Simulation summary

Q: What does HSE06@PBE give for an ultrathin sheet of W$_3$MoSe$_8$ (on the lattice of W3MoS8)?
A: The calculated smallest direct gap is 1.878 eV.

Q: What does PBE give for TiSiC$_2$ [P3m1, No. 156] (P3m1 order with 38% unlike pairs)?
A: The formation energy is -0.2 eV per atom.

Task: estimate the HSE06 result for Rb$_3$LiGe$_4$ [Pnma, No. 62] (on the lattice of K3LiGe4).
Answer: calculated band gap 1.8 eV

Q: What does HSE06@PBE give for Al$_4$Se$_3$S [P3m1, No. 156]?
A: The calculated band gap is 1.9 eV.

Task: estimate the LAK result for TaGe [F$\bar{4}$3m, No. 216].
Answer: volume 26 Å³ per atom

Task: estimate the SevenNet-0 (machine-learned potential) result for Ca$_7$La [P$\bar{6}$m2, No. 187] (-3% biaxial strain in the (0001) plane).
Answer: volume 40 Å³ per atom

Q: What does r2SCAN give for BaCaTi2O6 [Fm-3m]?
A: The bulk modulus is 187 GPa.

Task: estimate the PBEsol result for Li2HOCl [Pnma] (+2.4% biaxial strain in the (001) plane).
Answer: calculated smallest direct gap 5.160 eV

Task: estimate the GW (G0W0 from PBE) result for RbOH [P21/m] (+0.75% biaxial strain in the (010) plane).
Answer: calculated band gap 5.8 eV

Task: estimate the HSE06 result for an ultrathin sheet of C (remark: doubtful).
Answer: work function 4.3 eV

Q: What does r2SCAN give for Tl$_4$NiF$_7$ [F$\bar{4}$3m, No. 216]?
A: The net magnetic moment is 0.1 μB per atom.

Task: estimate the r2SCAN result for AuRuV$_2$O$_7$ [C2, No. 5].
Answer: largest spin moment on one atom 0.833 μB

Q: What does EAM (force field) give for W$_7$Co [Im$\bar{3}$m, No. 229]?
A: The bulk modulus is 269 GPa.

Q: What does PBE give for CdGeN$_2$ [P3m1, No. 156] (on the lattice of ZnGeN2)?
A: The density of states within about 0.2 eV of the Fermi level is 0.089 states/eV per atom.

Q: What does PBE+D3 give for a sheet of AuCl (-1% biaxial strain in its plane)?
A: The electron affinity is 3.6 eV.

Task: estimate the SevenNet-l3i5 (machine-learned potential) result for Ce$_2$RuAlO$_6$ [P4/mmm, No. 123].
Answer: lowest optical phonon at the zone centre (negative if imaginary) -151.0 cm⁻¹

Q: What does AM05 give for B2 NiAl [Pm$\bar{3}$m, No. 221] (+4.5% shear strain between [110] and [001])?
A: The density of states within about 0.2 eV of the Fermi level is 0.408 states/eV per atom, the mean Fermi velocity is 7.354 10⁵ m/s, the energy relative to the unstrained cell is 9.648 meV/atom and the shear stress is 5.879 GPa.

Task: estimate the PBEsol result for ZnV2O4 [I41/amd].
Answer: density of states within about 0.4 eV of the Fermi level 0.608 states/eV per atom and largest spin moment on one atom 1.536 μB
In the lab, ZnV2O4 (I41/amd) shows an ordered moment of 0.65 μB (for V, 1.8 K, neutron powder diffraction).

Task: estimate the r2SCAN result for Zn$_7$S$_4$Se$_3$ [R3m, No. 160] (R3m order with 43% unlike pairs).
Answer: calculated smallest direct gap 2.066 eV

Q: What does GLLB-SC give for t-ZrO$_2$?
A: The calculated band gap is 7.2 eV.
Experimentally, it has a band gap of 5.8 eV (tetragonal).

Task: estimate the PET-MAD-S 1.6 (machine-learned potential) result for Zr$_3$Si$_3$N$_8$ [R$\bar{3}$m, No. 166].
Answer: shear modulus (Hill average) 118.3 GPa, Young's modulus (Hill average) 306.0 GPa, elastic constant C11 421.3 GPa, elastic constant C12 170.4 GPa, elastic constant C13 139.2 GPa and elastic constant C33 477.6 GPa

Q: What does rev-vdW-DF2 give for MnCo$_3$ [Pm$\bar{3}$m, No. 221]?
A: The density of states within about 0.2 eV of the Fermi level is 1.434 states/eV per atom, the mean Fermi velocity is 2.688 10⁵ m/s, the spin polarisation near the Fermi level is 34.70 % and the largest spin moment on one atom is 2.156 μB.
In the lab, Co0.75Mn0.25 (alloy, Fm-3m) shows an ordered moment of 0.6 μB (for Co, average moment).

Task: estimate the r2SCAN result for orthorhombic CaLaAuSi3 [Amm2].
Answer: density 5.782 g/cm³, mean distance to the nearest neighbour 2.640 Å, lattice constant a 4.246 Å, lattice constant b 8.767 Å, lattice constant c 14.20 Å and mean distance from the Ca site to its 12 nearest neighbours 3.255 Å

Q: What does LDA give for ScGaSb$_2$ [P3m1, No. 156] (on the lattice of AlGaSb2)?
A: The calculated band gap is 0.7 eV.